{"compound": "Nb2Ru", "space_group": "I4/mmm, no. 139", "method": "DFT (PBEsol)", "volume per atom [Å3/atom]": 16.1}
{"compound": "W3Mo5", "space_group": "Imm2", "method": "HISS", "volume per atom [Å3/atom]": 15.5}
{"compound": "Cu3In2Sn3", "space_group": "R-3m", "method": "WC", "volume per atom [Å3/atom]": 20.5}
{"compound": "KGaBr6", "space_group": "P1, no. 1", "method": "r2SCAN meta-GGA", "volume per atom [Å3/atom]": 37.6}
{"compound": "WPO4F", "space_group": "C2/c, no. 15", "method": "DFT (PBEsol)", "volume per atom [Å3/atom]": 13.4}
{"compound": "Zn6TiO8", "space_group": "Fm-3m", "method": "SevenNet-0 (machine-learned potential)", "volume per atom [Å3/atom]": 10.8}
{"compound": "InGaTe2", "space_group": "I4/mcm, no. 140", "method": "DFT (PBEsol)", "volume per atom [Å3/atom]": 28.4}
{"compound": "Ti12CO3N2", "space_group": "Cmm2, no. 35", "method": "r2SCAN meta-GGA", "volume per atom [Å3/atom]": 12.4}
{"compound": "SrScAgTe3", "space_group": "Cmcm, no. 63", "method": "DFT (PBEsol)", "volume per atom [Å3/atom]": 27.9}
{"compound": "WIr2Co", "space_group": "I4/mmm, no. 139", "system": "FM configuration", "method": "DFT (PBEsol)", "volume per atom [Å3/atom]": 13.6}
{"compound": "Y2SbTe", "space_group": "Fd-3m, no. 227", "method": "MACE-MPA-0 (machine-learned potential)", "volume per atom [Å3/atom]": 29.8}
{"compound": "YbH4N2", "space_group": "I41/amd", "method": "DFT (PBEsol)", "volume per atom [Å3/atom]": 9.1, "measured": "volume = 10.04 Å³/atom (293 K, diffraction)"}
{"compound": "CuHg2GaTe4", "space_group": "I-4, no. 82", "method": "MACE-MPA-0 (machine-learned potential)", "volume per atom [Å3/atom]": 32.6}
{"compound": "TiZr3Co4", "space_group": "Pmmm", "method": "DFT (PBEsol)", "volume per atom [Å3/atom]": 14.7}
{"compound": "BaPbSn2O6", "space_group": "Pmm2, no. 25", "system": "-4.5% (010) biaxial strain", "method": "SevenNet-l3i5 (machine-learned potential)", "volume per atom [Å3/atom]": 13.6}
{"compound": "Sr2Bi2O2Se3", "space_group": "C2/m, no. 12", "method": "MACE-MPA-0 (machine-learned potential)", "volume per atom [Å3/atom]": 25.5, "measured": "Sr2Bi2O2Se3 (P21/c): volume = 24.33 Å³/atom (295 K, diffraction)"}
{"compound": "CaRhO6Br", "space_group": "P312", "system": "+2.4% biaxial strain in the (0001) plane", "method": "r2SCAN meta-GGA", "volume per atom [Å3/atom]": 12.7}
{"compound": "Na2H4InO4Br", "space_group": "P4/nmm, no. 129", "method": "HSE06 hybrid DFT", "volume per atom [Å3/atom]": 13.9}
{"compound": "Ga5NPAs3", "space_group": "Cm", "system": "at 4 GPa", "method": "r2SCAN meta-GGA", "volume per atom [Å3/atom]": 18.7}
{"compound": "VNb2Mo4", "space_group": "R3m", "method": "r2SCAN meta-GGA", "volume per atom [Å3/atom]": 16.4}
{"compound": "PS3F", "space_group": "Pc, no. 7", "system": "+3.6% (100) biaxial strain", "method": "HSE06+D3", "volume per atom [Å3/atom]": 25.2}
{"compound": "Ca2MgAg4Cd3", "space_group": "P-4m2", "method": "PET-MAD-S 1.6 (machine-learned potential)", "volume per atom [Å3/atom]": 23.2}
{"compound": "Ga3Al3N4P2", "space_group": "P3m1, no. 156", "system": "under uniaxial strain of -3% in the [11-20] direction", "method": "PET-OMat-S (machine-learned potential)", "volume per atom [Å3/atom]": 13.6}
{"compound": "Nb2MoPt", "space_group": "P4/mmm, no. 123", "method": "MACE-MPA-0 (machine-learned potential)", "volume per atom [Å3/atom]": 16.8}